compound; symmetry; system; method; remark; result; experimental value
atomic chlorine on the cobalt (0001) surface with all fcc hollow sites occupied by hydrogen; -; areal density of adsorbates: 1.19 nm⁻²; rev-vdW-DF2; -; shortest bond from adsorbate Cl to surface Co 2.38 Å; -
gaseous SnF4(AsH3)⁻; -; doublet, in loosely held pieces, anion of: (arsine)tetrafluorotin; ωB97X-D3(BJ); -; "Hirshfeld charge on the Sn atom 0.49 e; least positive Hirshfeld charge on one F atom -0.38 e; most positive Hirshfeld charge on one F atom -0.35 e; Hirshfeld spin population on the Sn atom 0.60; lowest Hirshfeld spin population on one F atom 0.05; highest Hirshfeld spin population on one F atom 0.15"; -
CoSi₂; Fm3̄m; (111) surface plane, fluorite structure, 15.3 Å thick slab, relaxed (1×1) surface cell, cleaved between atomic planes 1.53 Å apart, Si-terminated on both sides; r2SCAN; -; work function 5.26 eV; CoSi2 (Fm-3m): work function = 4.77 eV (photoemission in ultrahigh vacuum)
gas-phase reaction Zn(CF3)Cl → ZnCl + CF3; -; -; a collision-limit estimate on r2SCAN-D4//PBE0-D3(BJ); not checked against measurements; "log10 of an upper bound on the high-pressure rate constant in s⁻¹ (200 °C) -12.1; log10 of an upper bound on the high-pressure rate constant in s⁻¹ (300 °C) -6.8; log10 of an upper bound on the high-pressure rate constant in s⁻¹ (400 °C) -3.1"; -
gas-phase dissociative ionization e⁻ + SiH3CH2SiH2Me → SiH3CH2SiH2⁺ (rearranged) + CH3 + 2 e⁻; -; parent molecule: 1,3-disilabutane; CCSD(T)//ωB97X-D3(BJ); not checked against measurements; thermochemical threshold energy at 0 K 10.43 eV; -
dried amorphous SiO2, with strained, exposed Si and 1.4 free OH per nm²; -; "reaction C4H9S* → C4H8 + SH* at a full inhibitor layer of butanethiol (bound by BuSH → C4H9S* + H*; 0.7 per nm²), 1.45 nm² cell"; ωB97M-V//r2SCAN+rVV10; "r2SCAN+rVV10 missed its lab check on layers' densities and losses; one patch of a glass that a learned potential made; the slab has a lower form"; "activation barrier 2.58 eV; reaction energy (to the adsorbed products) 0.89 eV; reaction energy (to the separated products) 1.35 eV; desorption energy of the gaseous product 0.46 eV"; -
AlN(0001) with a mixed 3:1 NH₂:NH₃ termination, one group on every top Al atom; -; aniline adsorbed, 1.00 nm² periodic slab, gas held at 10 Pa; transition-state theory on r2SCAN+rVV10; "not checked against measurements; the polar slab has an unscreened field"; log10 of the equilibrium fractional coverage by the intact molecule, ignoring reactions (250 °C) -7.0; -
one Co atom on free-standing monolayer 1T-SnS2 with two S vacancies, one in each face and as close as they can be; -; where it lands, in a periodic sheet of 46 atoms; r2SCAN+rVV10; -; "highest filled level relative to the vacuum (on the atom's side) -5.78 eV; lowest empty level relative to the vacuum (on the atom's side) -5.16 eV"; -
N occupying the oxygen site in amorphous 1:1:4 In-Ga-Zn oxide; -; site: O, original first shell: 3 Zn at 1.87/1.92/1.93 Å + 1 In at 2.24 Å; r2SCAN; "a learned potential made the glass; not checked against measurements, and a related check on crystals missed; a single hole may be bound too weakly; one site in one model; in a larger cell the conduction band may take its electrons"; "transition level below conduction band (0/-1) 0.29 eV; transition level above valence band (0/-1) 0.87 eV"; -
amorphous Zn2SiO4; -; reaction Si-O + H2O → Si-OH + H-O of one molecule with one Si-O bond, at one 1.6 Å bond picked for a low transition state, with the attacked Si bonded to 4 O, and the leaving O to 1 Si and 1 Zn at an angle of 109° to the bond; r2SCAN+rVV10; "barely checked against measurements; a learned potential made the glass; other bonds change too; probably about 0.2 eV too low, to judge by coupled cluster on molecules; the search is unsure in glasses with a metal; the highest of 2 saddles"; transition-state energy (relative to the free gas and the empty glass) -0.32 eV; -
PH₂ on the Co/Si-terminated (100) surface of CoSi; -; -; rev-vdW-DF2; -; "net Bader charge on the adsorbate -0.36 e; work function change on adsorption (one adsorbate per 1.17 nm²) -0.26 eV; highest harmonic wavenumber of the adsorbate 2329 cm-1"; -
H₃PO₄-promoted Si–N hydrolysis of the silicon nitride model cluster SiH(OH)₂-NHSiH₃ in water; -; microsolvated by 3 extra waters, 1 mol/L etchant, associative route; B3LYP-D4/C-PCM; "this method missed its lab check; ωB97M-V's Si-N barriers are far below those from measured etch rates"; Gibbs energy rise at 25 °C (between the two points that set ωB97M-V's barrier) 41.4 kJ/mol; -